Formula & Symmetry & Case & Functional & Remark & Result & lab value \\
\hline
C$_{24}$H$_{20}$Si & No. 114 & ε$_{biax}$ = -1% in the (110) plane & r2SCAN50 & doubtful: the cell may not be fully relaxed & computed E$_g$^dir 7.656 eV & - \\
Mg2CuAlSe4 & I-42m & - & DFT-PBEsol & - & elastic constant C$_{13}$ 50.08 GPa; elastic constant C$_{33}$ 78.21 GPa; elastic constant C$_{44}$ 25.02 GPa; ν$_{VRH}$ 0.349; longitudinal wave velocity of the polycrystalline aggregate 4.599 km/s; isotropic aggregate V$_S$ 2.214 km/s & - \\
Nb2MnSe4 & C2/m & spins alternating (010) planes & DFT (r2SCAN) & - & average DOS within approximately ±0.4 eV of the Fermi level 0.337 states/eV per atom; largest local magnetic moment (spin contribution) 4.129 Bohr magnetons & - \\
V$_8$Ni & No. 139 & - & DFT-PBEsol & - & average DOS within approximately ±0.2 eV of the Fermi level 1.010 states/eV per atom; Hill shear modulus 62.15 GPa; Young's modulus (Voigt–Reuss–Hill average) 169.3 GPa; elastic constant C$_{11}$ 312.7 GPa; elastic constant C$_{12}$ 156.7 GPa; elastic constant C$_{13}$ 148.2 GPa & - \\
beta-SbO2 & C2/c & - & M06-HF & - & computed E$_g$^dir 10.07 eV & SbO2 (Pna21): band gap = 3.26 eV (powder, UV-vis absorption at room temperature) \\
stannite-type CuMn$_2$InSe$_4$ & No. 121 & +1% [110] uniaxial strain & TASK & - & largest local magnetic moment (spin contribution) 4.434 Bohr magnetons & - \\
gold & No. 191 & - & rSCAN & - & computed E$_{gap}$ 0.0 eV & Au (Fm-3m): band gap = 0 eV (a metal, no gap) \\
M'-lutetium tantalate & - & ε$_{biax}$ = -0.75% in the (010) plane & hybrid DFT (HSE06) & - & computed E$_{gap}$ 5.7 eV & - \\
Hf$_6$AlGaN$_2$ & No. 38 & +1.6% [001] uniaxial strain & DFT (r2SCAN) & - & atomic volume 16 Å^3/atom & - \\
C$_{13}$H$_{10}$N$_4$S$_5$ & No. 5 & - & HLE16 & - & computed E$_{gap}$ 0.7 eV & - \\
Sn$_6$N$_6$TeS$_2$ & No. 162 & - & mBEEF & - & atomic volume 16 Å^3/atom & - \\
Sr2La2NiW2O12 & R-3m & - & DFT-PBEsol & - & CBM effective mass 2.28 m₀ & - \\
Fe$_2$Ni$_9$As & No. 123 & at p = 5 GPa & DFT-PBEsol & - & relative change in volume ΔV/V$_0$ -2.180 % & - \\
Cd$_3$Al$_2$O$_6$ & No. 160 & - & DFT (r2SCAN) & - & K$_0$ 146 GPa & - \\
SnMo$_2$Se$_8$ & No. 164 & - & r2SCAN+D3(BJ) & - & volumetric mass density 5.042 g/cm³; mean distance to the closest neighbouring atom 2.363 Å; cell parameter a 7.992 Å; c-axis lattice parameter 5.612 Å; ⟨d⟩ from the Sn site to its 6 NNs 2.909 Å & - \\
MnCu2Pt2Pd4 & Imm2 & - & mBEEF & - & magnetic moment per atom 0.5 μB per atom & - \\
Ge$_2$H$_{12}$Al$_2$N$_2$ & No. 14 & - & HISS & - & CBM effective mass 0.83 m₀ & - \\
Mo6Co7 & R-3m & +1.6% uniaxial strain along [0001] & DFT (r2SCAN) & - & atomic volume 13 Å^3/atom & unstrained Mo6Co7 (R-3m): volume = 12.90 Å³/atom (diffraction) \\
Hf5ZrSe3 & R3 & - & MACE-MPA-0 (machine-learned potential) & - & lowest optical phonon frequency at Γ (imaginary shown as negative) 71.17 cm-1 & - \\
Ru$_9$Ir & No. 187 & - & PET-OMat-S (machine-learned potential) & - & atomic volume 14 Å^3/atom & - \\
RhPdAs & P4/nmm & +1.6% uniaxial strain along [100], other dimensions held & DFT (r2SCAN) & - & average DOS within approximately ±0.2 eV of the Fermi level 0.147 states/eV per atom; E$_{strain}$ 2.635 meV atom⁻¹; uniaxial stress (+ tensile, − compressive) 3.332 GPa & - \\
Ge5SiC4 & Imm2 & at 3 GPa & DFT (r2SCAN) & - & cell parameter a 3.016 Å; unit-cell parameter b 3.558 Å; c-axis lattice parameter 25.25 Å; volumetric mass density 5.384 g/cm³; mean distance to the closest neighbouring atom 1.968 Å; shortest center-to-vertex distance in the Ge coordination polyhedron 1.908 Å & - \\
NiAgGa$_4$ & No. 123 & -2% [001] uniaxial strain & DFT-PBEsol & - & atomic volume 17 Å^3/atom & - \\
1T-niobium ditelluride & No. 164 & -2.4% [11-20] uniaxial strain & HSE06+D3(BJ) & - & average DOS within approximately ±0.2 eV of the Fermi level 0.494 states/eV per atom; average Fermi velocity 5.866 10⁵ m/s; E$_{strain}$ 5.334 meV atom⁻¹; uniaxial stress (+ tensile, − compressive) -3.056 GPa & - \\
Ti$_6$CoAu & No. 139 & - & DFT (r2SCAN) & - & average DOS within approximately ±0.2 eV of the Fermi level 1.110 states/eV per atom; Hill shear modulus 55.55 GPa; Young's modulus (Voigt–Reuss–Hill average) 146.9 GPa; elastic constant C$_{11}$ 212.9 GPa; elastic constant C$_{12}$ 97.04 GPa; elastic constant C$_{13}$ 118.4 GPa & - \\
YTi$_2$S$_4$I & No. 123 & ε$_{biax}$ = -2% in the (001) plane & PET-OMAD-S (machine-learned potential) & - & E$_{strain}$ 13.53 meV atom⁻¹; avg. in-plane stress (+ = tension) -4.576 GPa & - \\
Cu3GeO4 & I-42m & - & r2SCAN+rVV10 & - & ΔH$_f$ -1.0 eV per atom & - \\
BaSr5ZrO8 & Immm & - & MACE-MPA-0 (machine-learned potential) & - & ΔH$_f$ -3.0 eV per atom & - \\
MgNi4Ga3 & R-3m & at 4 GPa & DFT (r2SCAN) & - & atomic volume 12 Å^3/atom & - \\
Sn₂SSeTe₂ & No. 3 & - & B1WC & - & computed E$_g$^dir 1.348 eV; median optical excitation energy 2.685 eV & - \\
InB$_3$NP$_3$ & No. 6 & at p = 12 GPa & hybrid DFT (HSE06) & - & computed E$_{gap}$ 0.0 eV & - \\
ordered TaW$_{0.5}$Mo$_{2.5}$ & No. 139 & - & MS-PBEl & - & ΔH$_f$ -0.1 eV per atom & - \\